Calculated properties

BiSb3SeTe5 (space group Cm) by rSCAN (remark: doubtful: it includes the strain energy of another functional's geometry) => energy of formation -0.10 eV per atom
MgMnTe2 (magnesium manganese telluride) (space group Cm), ε_[001] = +2.25%, uniaxial by AM05 => computed band gap 1.33 eV
PdNi3Ge4 (space group Pm), -1% uniaxial strain along [100] by PBEsol => longest distance from Ge to its first shell of neighbours 2.810 Å, mean transverse strain 0.373 %
LiCa4GaAs4 (lithium calcium gallium arsenide) (space group Cm), ε_[001] = +1.6%, uniaxial by PBE => computed band gap 0.26 eV
GeScInSe4 (space group I-4m2), +3% equibiaxial strain in (001), other strain components zero by PET-MAD-S 1.6 (machine-learned potential) => energy relative to the unstrained cell 18.78 meV/atom, mean in-plane stress, positive in tension 3.809 GPa
ordered InTe0.5Se0.5 (space group Cm), ε_[100] = -0.8%, uniaxial by PBE+D4 (remark: doubtful: the gap is so narrow that the bands may be inverted) => mean electron mass 0.06 electron masses
L12 NbRu3 (space group Pm-3m), at 10 GPa by r²SCAN+rVV10 => volume 14.0 Å³ per atom
Ga2Se3 (gallium selenide) (space group R-3c), at 0.5 GPa by PBE => volume 22.7 Å³ per atom [measured: Ga2Se3 (Cc) at ambient pressure: volume 24.56 Å³/atom (diffraction)]
defect chalcopyrite ZnIn2Se4 by PBEsol => energy of formation -0.57 eV per atom
YScIn2N4 (yttrium scandium indium nitride) (space group R3m) by PBEsol => lattice constant a 3.314 Å, lattice constant c 31.90 Å, density 6.886 g/cm³, mean distance to the nearest neighbour 2.310 Å
CsY2CAs (space group P4mm), +1% biaxial strain in the (001) plane by PBE => strain normal to the (001) plane -0.599 %
ordered HfSe1.5S0.5, 2D form by revTPSS => hole mass (harmonic mean over directions) 0.184 m_e